cubic CaH<sub>2</sub> (calcium hydride) (space group No. 225) by BLYP+D3 -> volume 13.1 Å³ per atom; vs measured: CaH2 (Pnma): volume 12.23 Å³/atom (293 K, diffraction)
monoclinic SrGe<sub>2</sub>I<sub>6</sub> (space group No. 12), -1% biaxial strain in the (001) plane by LDA (remark: doubtful) -> hole mass (harmonic mean over directions) 0.845 m_e
LaCuPb (space group P63mc), +1.5% biaxial strain in the (10-10) plane by vdW-DF-cx -> density of states within about 0.2 eV of the Fermi level 0.238 states/eV per atom
tetragonal CoNi<sub>2</sub>Zn (space group No. 123) by MS2 -> magnetic moment 0.70 μB per atom
GdAgSe2 (space group I41md), at 6 GPa by GGA-PBEsol -> lattice constant a 5.573 Å, lattice constant c 11.23 Å, density 8.055 g/cm³, mean distance to the nearest neighbour 2.787 Å, shortest distance from Ag to its first shell of neighbours 2.787 Å, longest distance from Ag to its first shell of neighbours 2.808 Å; vs measured: GdAgSe2 (tetragonal, AgYbS2 type, I41md) at ambient pressure: density 7.03 g/cm³ (X-ray)
cubic InV<sub>4</sub>NiSe<sub>8</sub> (space group No. 216) by vdW-DF2 (remark: doubtful) -> density of states within about 0.4 eV of the Fermi level 0.650 states/eV per atom, spin polarisation near the Fermi level 87.53 %, largest spin moment on one atom 1.892 μB
tetragonal TaMn<sub>2</sub>Ga (space group No. 123), +2.4% biaxial strain in the (001) plane by vdW-DF-cx -> density of states within about 0.2 eV of the Fermi level 0.709 states/eV per atom, mean Fermi velocity 2.213 10⁵ m/s, spin polarisation near the Fermi level -78.34 %, largest spin moment on one atom 1.161 μB
monoclinic Nb<sub>2</sub>Re<sub>2</sub>S<sub>7</sub>Te (space group No. 6) by rVV10 (remark: without LO-TO splitting) -> highest zone-center phonon 417 cm⁻¹
orthorhombic TiNiSi (space group No. 62), -2% uniaxial strain along [100] by CHGNet 0.3.0 (machine-learned potential) -> energy relative to the unstrained cell 1.481 meV/atom, uniaxial stress, positive in tension -1.712 GPa
rhombohedral Ta<sub>8</sub>Te<sub>3</sub> (space group No. 166) by r²SCAN+rVV10 -> volume 19.7 Å³ per atom
trigonal In<sub>3</sub>N<sub>2</sub>Sb (space group No. 157) by GGA-PBEsol -> formation energy 0.24 eV per atom
2H-AgGaO2 (space group P63/mmc) by GGA-PBEsol -> volume 11.9 Å³ per atom; vs measured: AgGaO2 (Pna21): volume 13.59 Å³/atom (293 K, diffraction)